Calculated properties

| compound | symmetry | case | method | remark | result | observed |
|---|---|---|---|---|---|---|
| Ti₅Ta | P6̄2m | (101̄0) face, 4.3 Å thick film | PBEsol | - | average nearest-neighbor distance 2.707 Å; separation of the film's two opposite outermost atomic planes 2.769 Å; minimum nearest-neighbour distance 2.701 Å | - |
| Sc₃SiN | - | (100) thin film, slab thickness of about 9 Å, indexed in the ordered cell, Sc atoms nearest the surface replaced with Lu | optB88-vdW | - | workfunction 2.59 eV | - |
| tetragonal SrHfO₃ | I4/mcm | hafnium-site yttrium, 1-in-6 replacement | HSE06 | doubtful: the cell's symmetry or starting geometry may have kept it from a lower structure | computed largest gap near EF 4.809 eV; computed energy gap between occupied and unoccupied states 0.000 eV; maximum local spin moment 0.242 μB | undoped SrHfO3 (cubic perovskite, Pm-3m): band gap = 6.1 eV |
| Sr₂Ag₂ZrSe₄S | Cm | - | r²SCAN | - | directional harmonic mean hole mass ⟨1/mh*⟩⁻¹ 0.425 m_0; formation energy referenced to the C2/m phases of Sr₂Ag₂ZrS₅ and Sr₂Ag₂ZrSe₅ 3.490 meV atom⁻¹ | - |
| Cd₂HgSeTe₂ | Cm | (010) face, 9.0 Å thick film | HSE06 | - | computed Eg (direct) 1.822 eV | - |
| NaLi₂Sb | Fm3̄m | (110) face, 21.5 Å thick film | PBEsol | - | EA 2.93 eV | - |
| TaNbMo2 | P4/mmm | - | PBEsol | - | c13 153.2 GPa; c33 412.5 GPa; c44 66.67 GPa; polycrystalline Poisson's ratio ν (Hill average) 0.337; longitudinal sound velocity vl (polycrystalline) 5.484 km/s; polycrystalline transverse sound velocity 2.720 km/s | - |
| RuNi₃Si₄ | R3 | neutral silicon vacancy (next to 5 Ni, 2 Ru and 6 Si), 32 atoms per supercell, pure elements as reference | PBEsol | - | formation energy 0.93 eV | - |
| CsRbZn₂P₂ | P3̄m1 | (112̄0) face, 8.1 Å thick film | HSE06 | - | ionization potential 3.68 eV | - |
| Ga₆NP₅ | P3m1 | neutral gallium vacancy (site 6 of 6), 48 atoms per supercell, pure elements as reference | r²SCAN | doubtful | formation energy 4.36 eV | - |
| RaAs₂O₆ | P3̄1m | - | r²SCAN+rVV10 | - | directional harmonic mean hole mass ⟨1/mh*⟩⁻¹ 2.086 m_0 | - |
| SnZnGe₂O₆ | C2/c | (010) face, 10.2 Å thick film | rev-vdW-DF2 | - | EA 4.38 eV | - |
| Mg5In | R32 | (10-10) surface, 7.9 Å film | WC | - | density of states N(E) averaged over approximately EF ± 0.2 eV 0.452 states/eV per atom | - |
| K₃YCl₆ | R3̄ | - | PBEsol | doubtful | conduction-band effective mass 0.67 m_0 | - |
| CaCu₄In₈ | C2/m | neutral indium vacancy (site 4 of 4), simulation box of 26 atoms | r²SCAN | - | mean outward relaxation of the nearest neighbours around the defect -0.127 Å; max. displacement of host atoms 0.547 Å | - |
| Cr₃Mo₃Ge₂ | R32 | - | SevenNet-l3i5 (machine-learned potential) | - | compression modulus 227 GPa | - |
| Sn₄P₇N | R3 | - | SG4 | doubtful: it includes the strain energy of another functional's geometry | formation energy referenced to the Pa3̄ phases of SnN₂ and SnP₂ 49.28 meV atom⁻¹ | - |
| Au₂Zn₂In | P4/mbm | (100) face, 7.8 Å thick film | PET-OMat-S (machine-learned potential) | - | specific surface energy 0.60 J/m^2 | - |
| V₇Ru | I4/mmm | - | PBEsol | - | compression modulus 220 GPa | - |
| ZrSe2 | P63mc | sheet, 3 layers | rev-vdW-DF2 | doubtful | EA 5.51 eV | ZrSe2 (P-3m1): electron affinity = 5.02 eV ((001) face, photoemission threshold minus known band gap) |
| CaLa₂Ir | - | (112̄0) thin film, slab thickness of about 8 Å, indexed in the ordered cell, Ca atoms nearest the surface replaced with Y | HSE06 | - | computed energy band gap 0.00 eV | - |
| YPd₄Zn₈ | C2/m | zinc-site magnesium (12-fold site), 1-in-16 replacement | r²SCAN | - | density of states N(E) averaged over approximately EF ± 0.4 eV 0.420 states/eV per atom | - |
| MgZr₃Rh₄ | R3̄m | neutral magnesium-on-rhodium antisite (14-fold site), simulation box of 32 atoms | optB86b-vdW | - | density of states N(E) averaged over approximately EF ± 0.4 eV 0.745 states/eV per atom | - |
| Mg3Te2Se | Immm | - | HSE06 | - | computed energy band gap 1.14 eV | - |
| chalcopyrite ZnSnAs₂ | I4̄2d | zinc-site magnesium, 1-in-8 replacement | HSE06 | - | substitutional energy -0.43 eV | - |
| BaSiF₆ | Fm3̄m | neutral fluorine vacancy, simulation box of 32 atoms | TPSSh | - | computed largest gap near EF 5.186 eV; computed energy gap between occupied and unoccupied states 2.076 eV; total spin magnetic moment of the cell 1 μB; maximum local spin moment 0.199 μB | - |
| Ga₆PAs₅ | C2 | (100) face, 11.9 Å thick film | HSE06 | - | EA 3.83 eV | - |
| Cs₃RbHg₂Sn₂ | Pm | neutral rubidium vacancy, simulation box of 32 atoms | HSE06 | - | computed largest gap near EF 0.523 eV; computed energy gap between occupied and unoccupied states 0.000 eV; total spin magnetic moment of the cell 1 μB; maximum local spin moment 0.105 μB | - |
| FeNiB | Pnma | boron-site gallium, 25% Ga-doped | PBEsol+DMFT | - | highest long-lived on-site d-electron moment in the paramagnetic (PM) phase 1.828 μB; instantaneous d-shell moment (maximum over sites) 2.339 μB | - |
| YScCSe | R3m | (11-20) surface, 3.6 Å film | EV93 | - | ionization potential 3.44 eV | - |
| Ti₂Rh₂ZnCu | C2/m | - | PBEsol | - | volume per atom 14.3 Å³ per atom | - |
| SrY2Ni4Ga2 | C2/m | neutral Ni vacancy (9-fold site), 27-atom cell, from the pure elements | PBEsol | - | formation energy 1.46 eV | - |